{"compound": "BaGe2Pd", "space_group": "R-3m", "method": "PBEsol", "V/N [Å3/atom]": 23.1}
{"compound": "HfB", "space_group": "Cmcm", "system": "(001) surface, 6.4 Å film", "method": "optB86b-vdW", "remark": "doubtful: it includes the strain energy of another functional's geometry", "E_surf [J m⁻²]": 3.04}
{"compound": "BiN2STi4", "space_group": "P-6m2", "system": "Ti_Bi^× defect, 32-atom cell, from the pure elements", "method": "LAK", "remark": "doubtful: it includes the strain energy of another functional's geometry", "formation energy [eV]": -0.78}
{"compound": "AgBiIn", "space_group": "F-43m", "system": "V_Bi^× defect, 24-atom cell, from the pure elements", "method": "MS-B86bl", "formation energy [eV]": 0.56}
{"compound": "BaHOBr", "space_group": "Pnma", "system": "(010) surface, 6.5 Å film", "method": "HSE06", "calculated minimum direct energy gap [eV]": 5.241}
{"compound": "UO2F2", "space_group": "R-3m", "system": "sheet, 4 layers", "method": "r2SCAN+D3(BJ)", "m_h* (harmonic average over directions) [mₑ]": 4.920}
{"compound": "AsCu3Se4", "space_group": "P-43m", "system": "P_Se defect, 6.25% P", "method": "r2SCAN+D4", "density of states N(E) averaged over approximately E_F ± 0.4 eV [states/eV per atom]": 0.433}
{"compound": "InLaNi2", "space_group": "P6_3/mmc", "system": "(11-20) surface, 11.0 Å film", "method": "HSE06", "WF [eV]": 3.40}
{"compound": "LaNiS3Sc", "space_group": "P2_1/m", "system": "(010) surface, 5.6 Å film", "method": "r2SCAN+rVV10", "E_surf [J m⁻²]": 1.28}
{"compound": "SrCo2GeP", "space_group": "I4mm", "system": "(100) surface, 3.8 Å film", "method": "PBEsol", "density of states N(E) averaged over approximately E_F ± 0.2 eV [states/eV per atom]": 0.757}
{"compound": "Bi2GeTe4", "space_group": "R-3m", "system": "Na_Ge defect, 1 in 4", "method": "r2SCAN+rVV10", "unit-cell parameter a [Å]": 4.348, "cell parameter along the c axis [Å]": 41.45, "mean dopant–neighbour distance over the 6 closest atoms [Å]": 3.081, "relative change in volume per atom [%]": -0.648}
{"compound": "Mg15Sc", "space_group": "P-6m2", "system": "V_Mg^× defect (site 5 of 5), 48-atom cell", "method": "PBEsol", "density of states N(E) averaged over approximately E_F ± 0.4 eV [states/eV per atom]": 0.502}
{"compound": "AlZnZr2", "system": "slab cut parallel to the (010) plane, about 8 Å thick (on the ordered crystal's own axes), with Sn for the outermost Al", "method": "r²SCAN", "density of states N(E) averaged over approximately E_F ± 0.2 eV [states/eV per atom]": 0.973}
{"compound": "Sr2PbO4-type Cd2O4Sn", "system": "Pb_Sn defect, 1 in 4", "method": "HSE06", "substitution energy E_sub [eV]": 2.77}
{"compound": "AlAs5B2Ga2", "space_group": "R3m", "system": "V_Ga^× defect (site 1 of 2), 30-atom cell, from the pure elements", "method": "MACE-MPA-0 (machine-learned potential)", "formation energy [eV]": 1.45}
{"compound": "CrRh3", "space_group": "Pm-3m", "system": "Fe substituting for Rh, 1 in 24", "method": "r²SCAN", "remark": "doubtful: two programs disagree under PBEsol", "substitution energy E_sub [eV]": 0.52}
{"compound": "Pt2S4Te2V", "space_group": "C2/m", "system": "ultrathin sheet, 1 layer", "method": "r2SCAN+D3(BJ)", "cleaving energy [J m⁻²]": 0.42}
{"compound": "B3N2P", "space_group": "I-4m2", "system": "(100) surface, 5.5 Å film", "method": "TASK", "ionisation energy [eV]": 4.24}
{"compound": "N4NbTiW2", "space_group": "Amm2", "system": "V_W^× defect (site 1 of 2), 24-atom cell", "method": "PBEsol", "density of states N(E) averaged over approximately E_F ± 0.4 eV [states/eV per atom]": 0.256}
{"compound": "orthorhombic MgN2Si", "system": "vanadium substituting for Si, 1 in 8", "method": "HSE06", "remark": "doubtful", "calculated maximum bandgap in the neighbourhood of the Fermi energy [eV]": 2.834, "expt.": "undoped MgN2Si (Pna21): band gap 5.6 eV (X-ray emission and absorption)"}
{"compound": "RbScTe2", "space_group": "R3m", "system": "Sb substituting for Te (site 2 of 2), 1 in 14", "method": "PET-OMAD-S (machine-learned potential)", "substitution energy E_sub [eV]": 1.90}
{"compound": "Cs2Rb2RhO4", "space_group": "Cm", "method": "LDA", "remark": "doubtful: it includes the strain energy of another functional's geometry", "mixing energy relative to Cs4RhO4 and Rb4RhO4 in the C2/m structure [meV/atom]": 29.13}
{"compound": "GeO4Ti", "space_group": "Pmmm", "method": "r²SCAN", "m_h* (harmonic average over directions) [mₑ]": 1.662}
{"compound": "Pd2NiAu", "space_group": "R-3m", "system": "(11-20) surface, 9.6 Å film", "method": "HSE06", "remark": "doubtful: it includes the strain energy of another functional's geometry", "E_surf [J m⁻²]": 1.47}
{"compound": "antifluorite GeMg2", "space_group": "Fm-3m", "method": "LDA", "formation energy [eV per atom]": -0.31, "expt.": "formation enthalpy -120 kJ/mol (most negative of the published measurements)"}
{"compound": "Br2S2Zr", "system": "Cl_Br defect in a sheet, 3.57% Cl", "method": "PBEsol", "remark": "doubtful: the result may have an error that comes from the set-up or the analysis", "ionisation energy [eV]": 6.14}
{"compound": "Cl2Fr4O", "space_group": "I4/mmm", "system": "(100) surface, 5.8 Å film", "method": "r2SCAN+D4", "ionisation energy [eV]": 2.18}
{"compound": "V9W", "space_group": "P2_1/m", "method": "r²SCAN", "unit-cell parameter a [Å]": 7.353, "cell parameter along the b axis [Å]": 4.235, "cell parameter along the c axis [Å]": 9.025, "crystallographic density D_x [g/cm3]": 7.896, "average nearest-neighbor distance [Å]": 2.556, "β (conventional cell) [deg]": 106.0}
{"compound": "GaSc3Zn2", "space_group": "P-3m1", "system": "(11-20) surface, 4.7 Å film", "method": "HSE06", "remark": "doubtful: it includes the strain energy of another functional's geometry", "E_surf [J m⁻²]": 1.45}
{"compound": "CaF8Sr3", "space_group": "I4/mmm", "system": "Ag_Ca defect, 1 in 4", "method": "N12", "remark": "doubtful: it includes the strain energy of another functional's geometry", "substitution energy E_sub [eV]": 9.33}
{"compound": "Hg2ZnS3", "space_group": "Cmc21", "system": "(100) surface, 18.1 Å film", "method": "HSE06", "calculated minimum direct energy gap [eV]": 1.699}
{"compound": "MnSi2Zr6", "space_group": "P31m", "method": "HSE06", "density of states N(E) averaged over approximately E_F ± 0.4 eV [states/eV per atom]": 0.848}